DFT results

Calculations on TiMoC in P3m1 with PET-OMAD-S (machine-learned potential) (remark: without LO-TO splitting) yield a top zone-centre optical mode of 672 cm⁻¹.
With PET-OMat-S+D3(BJ) (machine-learned potential), we obtain for an isolated sheet of β-InSe (N = 2 layers) a lowest Γ-point phonon frequency excluding acoustic modes (imaginary reported as negative) of 11.61 cm⁻¹.
With PET-OMat-S (machine-learned potential), we obtain for a (010)-oriented Zr$_{2}$PtNi surface in Amm2 (6.7 Å thick film) a surface energy σ of 1.62 J m-2.
With rVV10, we obtain for Sc$_{2}$Ge$_{2}$Se$_{3}$S$_{2}$ in P$\bar{3}$m1 a bulk modulus K of 44 GPa.
Calculations on Li2CN2 in I4/mmm with DFT-PBE yield a calculated largest gap near E$_{F}$ of 3.758 eV and a calculated energy gap between occupied and unoccupied states of 3.758 eV.
Calculations on the (010) surface of MoGeSi in Fdd2 (11.0 Å film) with DFT-PBEsol yield a work function of 4.38 eV.
With DFT-r2SCAN, we obtain for S substituting for C (site 2 of 3) in WTi4C5 in R-3m (5% S) a density of electronic states g(E) within roughly 0.4 eV on either side of the Fermi level of 0.273 states/eV per atom.
With DFT-PBE, we obtain for an isolated sheet of HfS$_{2}$ an a-axis lattice constant of 3.542 Å, a nearest-neighbor distance averaged over all atoms of 2.578 Å, a vertical height h between the lowest and highest atoms of 3.138 Å and a mean separation ⟨d⟩ between hafnium and its 6 closest neighbors of 2.578 Å.
With DFT-PBEsol, we obtain for Va$_{C}^{×}$ (next to 2 Ta and 4 V) in Ta$_{2}$VC$_{3}$ in I4/mmm (30 atoms per supercell) a mean outward NN displacement Δr around the defect of 0.172 Å and a displacement d$_{max}$ of the most displaced host atom of 0.208 Å.
In experiments on NaTl (Fd-3m), the volume is 26.19 Å³/atom (diffraction). With PET-OMat-S (machine-learned potential), we obtain for NaTl in Fd$\bar{3}$m a volume per atom of 28.0 Å3/atom.
With DFT-PBE, we obtain for an isolated sheet of TiSnS$_{4}$ in C2/m (N = 3 layers) (remark: doubtful) a density of electronic states g(E) within roughly 0.2 eV on either side of the Fermi level of 0.169 states/eV per atom.
With rev-vdW-DF2, we obtain for a sheet of SnZrF6 in P2/c (2 layers) a conduction band minimum below the vacuum level of 2.42 eV.
As measured, MgSiO3 (phase not stated) has a density of 3.19 g/cm³ (monoclinic). With DFT-PBE, we obtain for HT-clinoenstatite MgSiO$_{3}$ an a-axis lattice constant of 10.18 Å, a unit cell dimension b of 8.836 Å, a lattice constant c of 5.367 Å, a mass per unit volume of 2.994 g/cm3, a nearest-neighbor distance averaged over all atoms of 1.710 Å and a β angle of the conventional unit cell of 112.7 degrees.
With DFT-PBEsol, we obtain for a (010)-oriented SrPb surface in Cmcm (12.2 Å thick film) a density of electronic states g(E) within roughly 0.2 eV on either side of the Fermi level of 0.414 states/eV per atom.
With DFT-PBE, we obtain for a neutral Sb vacancy (site 3 of 3) in Al3AsSb2 in P-4m2 (24-atom cell, from the pure elements) an energy of formation of 3.26 eV.
Calculations on In$_{Mn}$ in CdMnS$_{2}$ in R3m (In doping level: 14.3%) with revPBE yield a total spin moment m$_{s}$ of the cell of 29.07 μB and a largest local magnetic moment (spin contribution) of 4.492 μB.
Calculations on a (001)-oriented MoFe$_{2}$B$_{4}$ surface in Immm (12.5 Å thick film) with DFT-PBEsol yield a net spin moment of 0.32 μB/atom.
With PBE+D3(BJ), we obtain for BiSbI$_{6}$ in P312 a directional harmonic mean hole mass ⟨1/m$_{h}$*⟩⁻¹ of 1.818 m_e.
With PBE0, we obtain for a (100)-oriented tetragonal double perovskite Sr$_{2}$GaSbO$_{6}$ surface (11.0 Å thick film) a conduction band minimum below the vacuum level of 4.09 eV.
With DFT-PBEsol, we obtain for Pb3S2Se in Immm (remark: without LO-TO splitting) a top zone-centre optical mode of 203 cm⁻¹.
With r²SCAN+D3(BJ), we obtain for TaWSe4 in P-3m1 an a-axis lattice constant of 3.376 Å and a lattice constant c of 25.96 Å.
Calculations on monoclinic ordered In0.25Ga0.25Al0.5N in No. 6 with PW91 (remark: doubtful: it includes the strain energy of another functional's geometry) yield a formation energy referenced to the Pmn21 phases of InAlN$_{2}$ and GaAlN$_{2}$ of 19.52 meV atom⁻¹.
Calculations on Ag4WO4 in I4/mmm with PET-OMat-S (machine-learned potential) yield a shear modulus (VRH average) of 12.97 GPa, a polycrystalline Young's modulus (Hill) of 37.21 GPa, an elastic constant C$_{11}$ of 140.9 GPa, an elastic constant C$_{12}$ of 104.5 GPa, an elastic constant C$_{13}$ of 69.16 GPa and an elastic constant C$_{33}$ of 111.8 GPa.
Calculations on AlGa$_{4}$P$_{4}$Sb in Cm with DFT-PBE yield a mean separation ⟨d⟩ between gallium and its 4 closest neighbors of 2.456 Å and a mean separation ⟨d⟩ between aluminum and its 4 closest neighbors of 2.403 Å.